Calculated properties

1. CdCl2-type MnCl<sub>2</sub>: HSEsol (remark: not the ground state) maximum atom-resolved spin moment 4.554 μB
2. CaIrO<sub>3</sub> (calcium iridium oxide) (Cmcm, #63): HSE06+D3(BJ) (remark: doubtful) maximum atom-resolved spin moment 0.481 μB
3. Ruddlesden-Popper Sr<sub>2</sub>MnO<sub>4</sub>: PBEsol maximum atom-resolved spin moment 2.254 μB [experiment: ordered moment 2.42 μB (K2NiF4 type, for Mn, along c, neutron diffraction)]
4. Li2MnO2F (Cc), (010) surface, 8.7 Å film: MS2 maximum atom-resolved spin moment 3.634 μB
5. MnSe (R-3m): r²SCAN+rVV10 maximum atom-resolved spin moment 4.354 μB
6. CdI2-type MnI<sub>2</sub>, isolated sheet, 1 monolayer: LDA (remark: not the ground state) maximum atom-resolved spin moment 4.218 μB
7. CuNi<sub>2</sub>O<sub>4</sub> (copper nickel oxide) (Fd-3m, #227): PBEsol maximum atom-resolved spin moment 0.277 μB
8. trirutile CoTa<sub>2</sub>O<sub>6</sub>, (0 0 1) face, 18.0 Å thin film: HSE06 maximum atom-resolved spin moment 2.725 μB
9. NaVO2 (C2/m), under +1.5% of biaxial strain in the (001) plane ({0001} on the underlying hexagonal axes): PBEsol (remark: not the ground state) maximum atom-resolved spin moment 1.496 μB [experiment: unstrained NaVO2 (C2/m): ordered moment 0.98 μB (powder, for V)]
10. GaAlSb<sub>2</sub> (gallium aluminum antimonide) (P3m1, #156), neutral Sb antisite on the Ga site (site 3 of 3), cell size N<sub>atoms</sub> = 36: PBE maximum atom-resolved spin moment 0.001 μB
11. NaCrSe<sub>2</sub> (sodium chromium selenide) (R-3m, #166): r²SCAN maximum atom-resolved spin moment 2.973 μB [experiment: ordered moment 2.36 μB (for Cr, powder neutron diffraction)]
12. Zr<sub>3</sub>VO<sub>8</sub> (zirconium vanadium oxide) (Immm, #71): PBE maximum atom-resolved spin moment 0.808 μB